First-principles data

With GGA-PBEsol, we obtain for antifluorite Ir₂P a compression modulus of 307 GPa. When Ir2P (Fm-3m) is measured, the bulk modulus is 306 GPa (cubic anti-fluorite (CaF2-type), 300 K, synchrotron powder XRD in diamond anvil cell). Calculations on MgScB₄ [No. 47] with GGA-PBEsol yield a compression modulus of 177 GPa. With EAM (force field), we obtain for TaTiAl₆ [No. 65] a compression modulus of 96 GPa. With GGA-PBEsol, we obtain for zinc blende BeSe [No. 216] a compression modulus of 81 GPa. In the lab, it shows a bulk modulus of 92.2 GPa. Calculations on beta-LiPb [Pm-3m] with GGA-PBEsol yield a compression modulus of 36 GPa. Calculations on SrSn [No. 63] with GGA-PBEsol yield a compression modulus of 36 GPa. Calculations on MgGeO₃ ilmenite (at 4 gigapascals) with GGA-PBEsol yield a compression modulus of 196 GPa. When MgGeO3 (ilmenite, R-3) at ambient pressure is measured, the bulk modulus is 195 GPa. With GGA-PBEsol, we obtain for TiTaNbC3 [I4mm] a compression modulus of 312 GPa. With GGA-PBE, we obtain for CoAl3 [P4/mmm] a compression modulus of 106 GPa. Calculations on ordered In₀.₅Sc₀.₅N [No. 115] with PET-OMAD-S (machine-learned potential) yield a compression modulus of 136 GPa. Calculations on wurtzite GaN [P63mc] (-3% uniaxial strain along [0001]) with GGA-PBEsol yield a compression modulus of 204 GPa. As measured, unstrained GaN (hexagonal, P63mc) has a bulk modulus of 210 GPa (Voigt average of measured single-crystal stiffnesses). With GGA-PBEsol, we obtain for Mg₃Sb₂ [No. 12] a compression modulus of 45 GPa. When Mg3Sb2 (trigonal CaAl2Si2-type, P-3m1) is measured, the bulk modulus is 38 GPa (300 K, equation of state fit to powder XRD). With PET-OMAD-S (machine-learned potential), we obtain for tetragonal WB a compression modulus of 313 GPa. When it is measured, the bulk modulus is 381 GPa (powder, radial X-ray diffraction in a diamond anvil cell to 36 GPa). Calculations on rock-salt PbTe [Fm-3m] with GGA-PBEsol yield a compression modulus of 45 GPa. As measured, it has a bulk modulus of 39.8 GPa. With GGA-PBEsol, we obtain for NaO4Re [I41/a] a compression modulus of 29 GPa. Calculations on ordered Li₂Se₀.₇₅S₀.₂₅ [No. 221] with GGA-PBEsol yield a compression modulus of 37 GPa. With PET-MAD-S 1.6 (machine-learned potential), we obtain for WRu₂Al [No. 225] a compression modulus of 224 GPa. Calculations on WTaGe2Si2 [P4/mmm] with GGA-PBEsol yield a compression modulus of 195 GPa. With GGA-PBEsol, we obtain for YScSb₂ [No. 123] a compression modulus of 67 GPa. With GGA-PBEsol, we obtain for K₄HF₃ [No. 221] a compression modulus of 29 GPa. With GGA-PBEsol, we obtain for InGaAlAs3 [Imm2] a compression modulus of 65 GPa. With GGA-PBEsol, we obtain for rock salt SrS [No. 225] (-0.75% isotropic strain within the (001) plane) a compression modulus of 56 GPa. In the lab, unstrained SrS (Fm-3m) shows a bulk modulus of 58 GPa (powder). Calculations on H2CdO2 [P-3m1] with PBE+D3(BJ) yield a compression modulus of 48 GPa. In the lab, it shows a bulk modulus of 37.6 GPa (powder, 300 K, X-ray diffraction in a diamond anvil cell). With PET-MAD-S 1.6 (machine-learned potential), we obtain for NbMoRuC [No. 187] a compression modulus of 260 GPa. Calculations on ordered Ga₀.₅Al₀.₅P [No. 160] with GGA-PBEsol yield a compression modulus of 86 GPa. Calculations on ordered HgSe₀.₂₅Te₀.₇₅ [No. 115] with Stillinger-Weber (force field) yield a compression modulus of 44 GPa. With PET-OMAD-S (machine-learned potential), we obtain for Ca₄SeO₃ [No. 221] a compression modulus of 81 GPa. Calculations on BaAlGeH [No. 156] with GGA-PBEsol yield a compression modulus of 51 GPa. Calculations on CsCl-type RuGa with PET-MAD-S 1.6 (machine-learned potential) yield a compression modulus of 187 GPa. Calculations on Hf2TiCN2 [P-3m1] with PET-OMat-S (machine-learned potential) yield a compression modulus of 246 GPa. With PET-MAD-S 1.6 (machine-learned potential), we obtain for ordered Mg₀.₅Hg₀.₅S [No. 115] a compression modulus of 57 GPa. With PET-OMAD-S (machine-learned potential), we obtain for ScAu2 [I4/mmm] a compression modulus of 129 GPa.